Q: What does r2SCAN give for trigonal As1 K1 S2 (P-3m1, trigonal)?
A: The mh* (harmonic average over directions) is 0.911 m_e.

Task: estimate the PBEsol result for scheelite-type CaMoO4 (I4_1/a, tetragonal) (-1.5% uniaxial strain along [110]) (remark: without LO-TO splitting).
Answer: maximum zone-center phonon frequency (no LO-TO splitting) 881 cm^-1
In experiments on unstrained CaMoO4 (scheelite, I41/a), the highest zone-centre phonon is 880 cm⁻¹ (powder, Raman).

Task: estimate the HSE06 result for tetragonal Ge1 Mo2 (P4/nmm, tetragonal).
Answer: computed band-gap energy 0.00 eV

Q: What does vdW-DF-C09 give for orthorhombic C3 Hf1 Ti1 W1 (Imm2, orthorhombic)?
A: The DOS near EF (about ±0.2 eV) is 0.300 states/eV per atom.

Task: estimate the r2SCAN result for tetragonal C2 Si1 Ti1 (P-4m2, tetragonal) (-1% uniaxial strain along [110]).
Answer: lattice parameter a 3.185 Å, cell length c 4.626 Å, calculated density 3.539 g/cm3, mean distance to the closest neighbouring atom 1.940 Å, shortest Ti–X distance (X in the first shell) 2.028 Å and maximum first-shell bond length around titanium 2.028 Å

Q: What does rSCAN give for GaAlBi2 (R3m)?
A: The computed band-gap energy is 0.00 eV.

Q: What does PET-OMat-S (machine-learned potential) give for hexagonal As1 Be1 Li1 (P6_3/mmc, hexagonal)?
A: The lowest zone-center optical phonon frequency (negative if imaginary) is 70.11 cm^-1.

Q: What does PBEsol give for monoclinic Br3 Cd1 (C2, monoclinic)?
A: The cell volume per atom is 36.1 A^3/atom.

Q: What does PBEsol give for tetragonal Cs1 In2 O4 Rb1 (I-4, tetragonal)?
A: The electron band mass is 0.34 m_e.

Q: What does PBEsol+DMFT give for tetragonal Ti2 W1 Zr1 (P4/mmm, tetragonal)?
A: The max. long-lived d moment (PM state) is 0.173 Bohr magnetons, the instantaneous d-shell moment (maximum over sites) is 1.622 Bohr magnetons and the mass enhancement factor is 1.086.

Q: What does PBEsol give for rhombohedral Cl3 Cs1 (R-3m, rhombohedral) (on the lattice of CsBr3)?
A: The orientationally averaged electronic relative permittivity εr,∞ is 2.945, the polarization-averaged long-wavelength refractive index is 1.716 and the optical anisotropy Δn (ne − no) is 0.518.

Task: estimate the HSE06 result for L10 AuCu (P4/mmm, tetragonal) (+1% uniaxial strain along [100]).
Answer: DOS near EF (about ±0.2 eV) 0.198 states/eV per atom, average vF 12.81 10⁵ m/s and uniaxial stress (+ tensile, − compressive) 1.627 GPa